* Au [I4/mmm]: DFT-LDA density ρ 19.55 g/cm3, mean nearest-neighbour distance 2.804 Å, lattice parameter a 3.389 Å, unit-cell edge length c 2.914 Å, average distance from the Au site to its 14 nearest neighbors 2.987 Å [experiment: Au (Fm-3m): density 19.3 g/cm³ (pure)]
* MgSiO3 [C2/m]: GGA-PBE hole eff. mass (directional harmonic avg.) 2.775 m₀, modulus of rigidity (Hill average) 77.29 GPa, Hill Young's modulus E_H 189.7 GPa, ν (Hill average) 0.227, longitudinal acoustic velocity (polycrystalline average) 8.253 km s⁻¹ [experiment: MgSiO3 (enstatite, Pbca): Poisson's ratio 0.22; MgSiO3 (enstatite, orthorhombic pyroxene): shear modulus 75.7 GPa (298 K, isotropic average); MgSiO3 (perovskite, Pnma): longitudinal speed of sound 10.94 km/s (298 K, isotropic average); MgSiO3 (phase not stated): Young's modulus 90 GPa (ceramic)]
* rock-salt cadmium oxide, under an applied pressure of 6 GPa: TPSS (remark: without LO-TO splitting) maximum zone-center phonon frequency (no LO-TO splitting) 296 cm⁻¹ [experiment: CdO (rocksalt, Fm-3m) at ambient pressure: highest zone-centre phonon 262 cm⁻¹ (infrared measurements)]
* AlGaAs₂ [P-4m2, No. 115], biaxial ε_∥ = -4.5%, (001) plane: r2SCAN+D3(BJ) strain energy 39.20 meV/atom, average of the two in-plane principal stresses (tension taken as positive) -6.516 GPa
* AlGaN₂ [Pmc2₁, No. 26]: DFT-LDA conduction-band effective mass 0.25 m₀
* Cd2Zn3SeTe4 [R3m], at 0.5 GPa: r²SCAN lattice parameter a 4.368 Å, unit-cell edge length c 53.77 Å, density ρ 5.667 g/cm3, mean nearest-neighbour distance 2.642 Å, shortest center-to-vertex distance in the Cd coordination polyhedron 2.636 Å, maximum distance from Cd to its first-shell neighbors 2.827 Å
* lead(II) oxide, sheet, uniaxially strained by +0.5% along a shortest lattice vector: GGA-PBEsol in-plane lateral strain -0.423 %
* fluorite-type CuAl₂ [Fm-3m, No. 225]: GGA-PBEsol bulk modulus B 102 GPa [experiment: CuAl2 (I4/mcm): bulk modulus 113.4 GPa (4.2 K, ultrasonic pulse-echo)]
* ferroelectric LiNbO3 [R3c], -1% uniaxial strain along [11-20]: PET-OMAD-S (machine-learned potential) strain energy 0.610 meV/atom, uniaxial normal stress (compression negative) -1.789 GPa
* In₃Lu [Pm-3m, No. 221]: GGA-PBEsol (remark: doubtful) Fermi velocity averaged over the Fermi surface 7.258 10⁵ m/s
* nickeline (nickel arsenide): GGA-PBEsol volume per atom 13.9 Å³ per atom [experiment: volume 14.07 Å³/atom (diffraction)]
* 2H delafossite silver aluminate, under an applied pressure of 8 GPa: r2SCAN+D3(BJ) volume per atom 10.4 Å³ per atom [experiment: AgAlO2 (P63/mmc) at ambient pressure: volume 11.09 Å³/atom (diffraction)]
* Mo₂VSc [P2/m, No. 10], biaxial ε_∥ = +1.5%, (010) plane: optB88-vdW calculated E_g 0.00 eV
* PtCo₂Si₆ [Immm, No. 71]: GGA-PBE density of states N(E) averaged over approximately E_F ± 0.2 eV 0.277 states/eV per atom
* rutile SnO2 [P42/mnm], +3% uniaxial strain along [001]: DFT-LDA volume per atom 12.3 Å³ per atom [experiment: unstrained SnO2 (P42/mnm): volume 11.97 Å³/atom (diffraction)]
* FeV₃ScO₈ [Cmc2₁, No. 36]: PBE+U formation energy from the elements -2.62 eV/atom